Simulation summary

| Crystal | Symmetry | Case | Functional | Remark | Result | expt. |
|---|---|---|---|---|---|---|
| Cd4 Ga1 Zn1 | #123 | - | HSE06 | - | electronic DOS in a window of about ±0.2 eV centered on the Fermi energy 0.295 states/eV per atom | - |
| AgIn2AsS2 | I-4m2 | at 4 GPa | HSE06 | - | calculated minimum direct band gap 0.926 eV | - |
| Al2 As2 Ga1 P1 | #119 | +2.4% (001) biaxial strain | DD-RSH-CAM | - | calculated minimum direct band gap 1.871 eV | - |
| Bi2 Ca1 Mg1 N6 Zn2 | #1 | - | r2SCAN | - | Zn–neighbour distance averaged over the 4 closest atoms 2.046 Å | - |
| Ge1 Si3 | #160 | - | r2SCAN | without LO-TO splitting | maximum zone-center phonon frequency (no LO-TO splitting) 500 cm-1 | Si0.75Ge0.25 (diamond-type random alloy, Fd-3m): highest zone-centre phonon 502 cm⁻¹ (film, 300 K, Raman scattering) |
| Al1 C2 Hf1 | #123 | - | HSE06 | - | lowest Γ-point phonon frequency excluding acoustic modes (imaginary reported as negative) 190.7 cm-1 | - |
| Sn1 Te2 | #43 | - | DSH | - | calculated minimum direct band gap 1.913 eV | - |
| Pd1 W3 | #223 | - | PET-OMat-S (machine-learned potential) | - | mean atomic volume 15.9 Å³/atom | - |